Computed values

[revTPSS] rock-salt SnP (Fm-3m): volume per atom = 21 A^3/atom
[PBE] Re3B (Cmcm): unit-cell parameter a = 2.902 Å, cell length b = 9.399 Å, c = 7.344 Å, ρ = 18.88 g/cc, nearest-neighbor distance averaged over all atoms = 2.233 Å, minimum first-shell distance around B = 2.218 Å [experiment: a = 2.89, b = 9.313, c = 7.258 Å (diffraction, on the paper's own axes), density 19.36 g/cm³ (orthorhombic, theoretical density from lattice)]